YAl4N5 (C2/m) was studied in r2SCAN, where its formation energy from the elements equals -1.37 eV atom⁻¹.
Gd₂O₃ (gadolinium(III) oxide) (P6/mmm, #191) was studied in PET-OMat-S+D3(BJ) (machine-learned potential), where its volume per atom equals 19.5 Å³/atom. As measured, Gd2O3 (Ia-3) has a volume of 15.80 Å³/atom (293 K, diffraction).
ordered Ge₁.₅Si₀.₅C (P3m1, #156) (P = 2 GPa) was studied in r2SCAN+SOC, where its calculated band gap equals 0.00 eV.
Within revPBE, BiAs₃Se₂Te₄ (Imm2, #44) is found to have an electronic DOS in a window of about ±0.2 eV centered on the Fermi energy of 0.505 states/eV per atom.